Compound & Symmetry & Case & Method & Volume [Å³ per atom] & lab value \\
\hline
K$_2$Pt & Fm$\bar{3}$m & - & MACE-MPA-0+D3(BJ) (machine-learned potential) & 35.8 & - \\
Au$_5$Ca & P6/mmm & - & PBEsol+SOC & 19.9 & - \\
Ga4AlInN2As4 & P1 & - & HSE06 & 19.1 & - \\
ordered GeS$_{0.5}$Te$_{0.5}$ & R3m & at p = 2 GPa & r2SCAN+rVV10 & 22.6 & - \\
WMo3N4 & Cmm2 & - & HSE06 & 9.9 & - \\
ordered Ga$_{0.2}$Al$_{0.8}$P$_{0.2}$As$_{0.8}$ & Imm2 & - & rMS-RPBEl & 22.9 & - \\
NSc$_2$ & P$\bar{3}$m1 & - & vdW-DF-cx & 15.9 & - \\
PtRh & R$\bar{3}$m & - & LDA & 14.0 & - \\
Ga$_2$Ir & P$\bar{6}$2m & - & SG4 & 14.7 & Ga2Ir (Cmcm): volume = 15.32 Å³/atom (diffraction) \\
KS$_2$Y & R$\bar{3}$m & under biaxial strain of +2% in the (11$\bar{2}$0) plane & PET-OMAD-S (machine-learned potential) & 25.8 & unstrained KS2Y (R-3m): volume = 25.54 Å³/atom (293 K, diffraction) \\
Ga$_2$IrRu & Fm$\bar{3}$m & - & PET-OMAD-S (machine-learned potential) & 13.5 & - \\
GaHfPdRu & I$\bar{4}$m2 & - & TM & 15.4 & - \\
InAlSe3 & Cc & - & PET-OMat-S (machine-learned potential) & 28.7 & - \\
MgTiCu4 & F-43m & - & SevenNet-l3i5 (machine-learned potential) & 13.9 & - \\
As2OSeS & P1, #1 & biaxially strained by -2.4% in the (010) plane & PET-MAD-S 1.6+D3(BJ) (machine-learned potential) & 20.8 & - \\
Al$_2$Co$_3$W & P4/mmm & under biaxial strain of +1.5% in the (001) plane & PET-OMat-S (machine-learned potential) & 12.3 & - \\
NaAl2S3I & Cm & -1.5% biaxial strain in the (001) plane & r2SCAN+rVV10 & 25.5 & - \\
Fe$_4$Pt$_5$ & I4/mmm & - & r2SCAN & 14.2 & - \\
LuIn2GaO6 & P-6m2 & - & PET-OMat-S (machine-learned potential) & 13.2 & - \\
PtS$_7$Sn$_3$Te & R3m & - & r2SCAN & 24.4 & - \\
iodine monobromide (IBr) & P2$_1$/c & at p = 4 GPa & rVV10 & 31.0 & - \\
Ru7Cu & Fm-3m & - & OFR2 & 13.3 & - \\
BN$_3$Zr$_4$ & Pm$\bar{3}$m & - & LDA & 12.0 & - \\
AlB$_2$Ga$_2$N$_5$ & Imm2 & at p = 2 GPa & rVV10 & 9.0 & - \\
I$_6$MgRbSb & P312 & at p = 8 GPa & r2SCAN & 34.2 & - \\
La2YTl3Se6 & C2/m & - & PBEsol & 29.8 & - \\
LuVSe4 & I41/a & - & r2SCAN & 24.4 & - \\
pseudowollastonite-type strontium metasilicate & - & under biaxial strain of +0.8% in the (100) plane & PBEsol & 14.9 & unstrained SrSiO3 (C2/c): volume = 14.87 Å³/atom (293 K, diffraction) \\
SrLaAuSTe2 & Cmcm & -1.6% biaxial strain in the (001) plane & PBEsol & 27.3 & - \\
Sc2Pt2BiSb & P-4m2 & - & PET-OMAD-S (machine-learned potential) & 21.6 & - \\
Ta4Rh & I4/m & - & r2SCAN+SOC & 17.1 & - \\
La2RhPd & Amm2 & - & r2SCAN+D3(BJ) & 24.0 & - \\